Simulation summary

crystal & space group & case & theory & remark & result & experiment \\
\hline
Be3ZnSeTe3 & R3m & - & r2SCAN & - & lowest zone-center optical phonon frequency (negative if imaginary) 45.05 1/cm; mean electronic dielectric constant ε_∞ 6.824; polarization-averaged long-wavelength refractive index 2.612; Δn (n_e − n_o) 0.005 & - \\
ZrTiTe4 & P2/m & at 1.5 GPa & optB88-vdW & - & lowest zone-center optical phonon frequency (negative if imaginary) 81.10 1/cm & - \\
CaTlSbBr2Cl4 & C2 & - & PBEsol & - & mean atomic volume 33 Å^3/atom & - \\
Cs2ZnMgI2Br4 & I4/mmm & - & PBEsol+D3 & doubtful: it includes the strain energy of another functional's geometry & enthalpy of formation -1.7 eV atom⁻¹ & - \\
L12 Al3Ti & - & - & PBEsol & without LO-TO splitting & maximum zone-center phonon frequency (no LO-TO splitting) 353 1/cm & - \\
InGa3Te3S & P3m1 & at 1.5 GPa & HSE06+D3 & - & computed lowest direct band-gap energy E_dir 1.239 eV & - \\
W2RhCo & I4/mmm & - & vdW-DF-cx & - & near-Fermi-level density of states (DOS, window half-width ≈ 0.2 eV) 0.522 states/eV per atom; Fermi velocity averaged over the Fermi surface 6.301 10⁵ m/s & - \\
Al8Nb2Ni & P4/mmm & - & optPBE-vdW & - & mean atomic volume 16 Å^3/atom & - \\
Lu2NbO8Ta & I-4 & - & DD-RSH-CAM & - & computed band gap E_g 6.7 eV & - \\
Ag3Al2Au3GaY3 & Imm2 & +2.4% uniaxial strain parallel to [001] & r2SCAN & - & near-Fermi-level density of states (DOS, window half-width ≈ 0.4 eV) 0.351 states/eV per atom; strain energy E_s 1.643 meV/atom; uniaxial tensile stress (negative in compression) 1.001 GPa & - \\
GaInTe3 & P21/m & - & DD-r²SCANH+SOC & - & computed band gap E_g 0.9 eV & - \\
CO3Sr & R3m & - & PBEsol & - & electron effective mass 0.81 m0 & - \\
half-Heusler TiPtGe & F-43m & +1.6% biaxial strain in the (001) plane & mBEEF & - & strain energy E_s 5.882 meV/atom; average in-plane normal stress (+ tensile, − compressive) 3.516 GPa & - \\
Ba3S9SrTa2 & P-3m1 & - & r²SCAN+D3(BJ)-ATM & doubtful & mean electronic dielectric constant ε_∞ 7.027; polarization-averaged long-wavelength refractive index 2.651 & - \\
Heusler HfPd2Sn & Fm-3m & - & r2SCAN & - & near-Fermi-level density of states (DOS, window half-width ≈ 0.2 eV) 0.378 states/eV per atom; Fermi velocity averaged over the Fermi surface 5.708 10⁵ m/s & - \\
kesterite-type Cu2Se4SnZn & - & biaxially strained by -1% in the (001) plane & r2SCAN & without LO-TO splitting & maximum zone-center phonon frequency (no LO-TO splitting) 229 1/cm & unstrained Cu2Se4SnZn (I-4): highest zone-centre phonon = 236 cm⁻¹ (powder, Raman) \\
AuHfScZn & P4mm & - & PET-OMAD-S (machine-learned potential) & without LO-TO splitting & maximum zone-center phonon frequency (no LO-TO splitting) 218 1/cm & - \\
Ge2IrNi2Pt & P4mm & - & PET-OMat-S (machine-learned potential) & - & C44 49.68 GPa; Poisson's ratio (Voigt–Reuss–Hill average) 0.371; longitudinal wave speed c_L in a polycrystal 4.575 km s⁻¹; transverse sound velocity v_t of the polycrystalline aggregate 2.070 km s⁻¹; Debye characteristic temperature from elastic data 290.7 K & - \\
monoclinic AgCNS & - & - & PBEsol & - & lattice parameter along the a axis 9.181 Å; unit-cell edge length b 7.817 Å; cell parameter along the c axis 7.799 Å; crystal density 3.971 g cm⁻³; mean nearest-neighbor separation 1.524 Å; angle β between the conventional lattice vectors a and c 97.37 degrees & a = 8.792, b = 7.998, c = 8.207 Å (293 K, X-ray diffraction, on the paper's own axes), density = 3.746 g/cm³ \\
Co2HfSi2 & I4/mmm & biaxially strained by +1.5% in the (100) plane & CHGNet 0.3.0 (machine-learned potential) & - & lowest zone-center optical phonon frequency (negative if imaginary) 75.79 1/cm & - \\
AuZn2AlTe4 & I-42m & - & HISS & - & mean atomic volume 29 Å^3/atom & - \\
AuZn5 & P-62m & at a pressure of 10 GPa & HSE06 & - & computed band gap E_g 0.0 eV & - \\
AlB4N5 & R3m & at a pressure of 15 GPa & r2SCAN & - & ΔV/V -4.139 % & - \\
PPt3Y & P4mm & biaxially strained by -2% in the (001) plane & HSEsol & - & mean atomic volume 16 Å^3/atom & - \\
ordered Ba0.5Sr0.5Bi5 & C2/m & [010]–[100] shear strain: +2.25% & HSE06 & - & computed band gap E_g 0.0 eV & - \\
Br2GaI & C2/m & at a pressure of 1 GPa & r²SCAN+D3(BJ) & - & lowest zone-center optical phonon frequency (negative if imaginary) 23.94 1/cm & - \\
sulvanite Cu3NbTe4 & P-43m & - & PET-MAD-S 1.6 (machine-learned potential) & - & enthalpy of formation -0.4 eV atom⁻¹ & - \\
AlB2PAs2 & Imm2 & at 10 GPa & r2SCAN & without LO-TO splitting & maximum zone-center phonon frequency (no LO-TO splitting) 773 1/cm & - \\
SrAg2GaSn & I4mm & - & HSE06 & without LO-TO splitting & maximum zone-center phonon frequency (no LO-TO splitting) 174 1/cm & - \\
Br5ClK2V2 & Amm2 & - & HSE06 & not the ground state & computed band gap E_g 3.2 eV & - \\
TeO2 & C2 & at 3 GPa & PBEsol & - & lowest zone-center optical phonon frequency (negative if imaginary) 119.0 1/cm; mean κ_lat (T = 300 K) 3.076 W m⁻¹ K⁻¹; directionally averaged lattice thermal conductivity at 300 K without isotope scattering 3.088 W m⁻¹ K⁻¹ & TeO2 (paratellurite, P41212) at ambient pressure: thermal conductivity = 3 W/(m K) (single crystal) \\
CuFPSr & P4/nmm & in the SrCuAsF lattice & HSE06 & - & near-Fermi-level density of states (DOS, window half-width ≈ 0.2 eV) 0.305 states/eV per atom & - \\